Computed values

| crystal | symmetry | experimental value | method | result |
|---|---|---|---|---|
| molybdenum pentafluoride | No. 12 | a = 9.472, b = 14.12, c = 5.086 Å (single crystal, 100 K, single-crystal XRD, on the paper's own axes) | r2SCAN | a 9.584 Å; lattice constant b 14.262 Å; lattice constant c 5.150 Å; lattice parameter β 96.48 deg |
| 3R-cuprous chromite | - | a = 2.975, c = 17.102 Å (mcconnellite) | HSE06+D3 | a 2.944 Å; lattice constant c 17.017 Å |
| ErAu | Pm-3m | a = 3.535 Å (CsCl type, 298 K) | optB86b-vdW | a 3.531 Å |
| cubic tricobalt tetroxide | - | a = 8.084 Å (spinel) | LAK | a 8.160 Å |